When CdAl2SnO6 (space group P-6m2) is calculated with DFT (r2SCAN), the volume is 12.3 Å³ per atom.

When W4GeC3 (space group P-43m) is calculated with DFT (PBEsol), the volume is 15.0 Å³ per atom.

We ran DFT (r2SCAN) on Mo4AlS8 (space group F-43m) (at 4.5 GPa) and found that its volume is 17.3 Å³ per atom. Experiment gives Mo4AlS8 (F-43m) at ambient pressure a volume of 17.65 Å³/atom (diffraction).

We ran PET-OMAD-S (machine-learned potential) on ordered ZnS0.5Te0.5 (space group R3m) ((0001) biaxial strain, ε = -1.6%) and found that its volume is 23.0 Å³ per atom.

When CoNiZnSn (space group P4mm) is calculated with DFT (PBE), the volume is 13.9 Å³ per atom.

When Ca5NiCu4 (space group P21/m) is calculated with DFT (PBE), the volume is 23.6 Å³ per atom.

We ran GFN1-xTB (tight binding) on β-tin Ge (space group I41/amd) and found that its volume is 19.2 Å³ per atom. When Ge (Fd-3m) is measured, the volume is 22.63 Å³/atom (298 K, diffraction).

When GeBi2P2I2 (space group R-3m) is calculated with vdW-DF-cx, the volume is 28.5 Å³ per atom.